Simulation summary

PET-OMat-S (machine-learned potential) gives TiNbSi$_4$ in F222 (-2.25% biaxial strain parallel to (001)) an energy relative to the unstrained cell of 16.00 meV/atom and a mean in-plane stress, positive in tension of -8.047 GPa.
DFT (LDA) gives Li$_2$AgSb in Cmcm (+2.4% biaxial (001) strain at constant perpendicular cell length) (remark: without LO-TO splitting) a highest zone-center phonon frequency of 380 cm⁻¹.
DFT (PBEsol) gives Hf$_3$TiCN$_3$ in I4mm a volume of 11 Å³ per atom.
DFT (r2SCAN) gives Ta2MoC3 in C2/m (+1.5% uniaxial strain along [001], other dimensions held) a density of states within about 0.4 eV of the Fermi level of 0.391 states/eV per atom, an energy relative to the unstrained cell of 4.283 meV/atom and a uniaxial stress, positive in tension of 8.478 GPa.
DFT (PBE) gives CoGe2 in P-3m1 a formation energy of 0.0 eV per atom.
DFT (PBE) predicts that CuO in P42/mmc has a density of states within about 0.2 eV of the Fermi level of 0.566 states/eV per atom and a mean Fermi velocity of 2.915 10⁵ m/s.
PET-OMAD-S+D3(BJ) (machine-learned potential) predicts that SmSI-type HfNCl (+1.6% biaxial strain parallel to (0001)) has an energy relative to the unstrained cell of 7.020 meV/atom and a mean in-plane stress, positive in tension of 4.231 GPa.
DFT (r2SCAN) gives Na$_3$CuBr$_4$ in P$\bar{4}$3m a volume of 31 Å³ per atom.
SevenNet-0 (machine-learned potential) predicts that W2MoGeSi5 in Cm (+3% uniaxial strain along [001], other dimensions held) has an energy relative to the unstrained cell of 9.265 meV/atom and a uniaxial stress, positive in tension of 6.849 GPa.
DFT (PBE) predicts that zinc-blende GaN in F-43m has a density of 5.912 g/cm³, a mean distance to the nearest neighbour of 1.969 Å, a lattice constant a of 4.548 Å and a mean distance from the Ga site to its 4 nearest neighbours of 1.969 Å. In experiments on GaN (F-43m), the density is 6.095 g/cm³ (zincblende) and a = 4.531 Å (zincblende).
DFT (PBEsol) predicts that GeSi3O8 in Immm (at 6 GPa) (remark: without LO-TO splitting) has a highest zone-center phonon frequency of 931 cm⁻¹.
DFT (r2SCAN) predicts that Ga$_4$AlP$_2$As$_3$ in I$\bar{4}$m2 has a volume of 22 Å³ per atom.
PBE0 gives CaCdF$_4$ in Cmmm (keeping the CaZnF$_4$ lattice) a theoretical band gap of 7.7 eV.
PET-OMat-S+D3(BJ) (machine-learned potential) predicts that In2O3 in R3m has a volume of 14 Å³ per atom. As measured, In2O3 (R-3c) has a volume of 12.61 Å³/atom (diffraction).
HSEsol gives a 2D sheet of GeTe an ionization potential of 4.2 eV.
optB86b-vdW gives a 2D sheet of InGaS$_2$ (isotropic in-plane strain of -0.5%) (remark: doubtful) an ionization potential of 6.8 eV.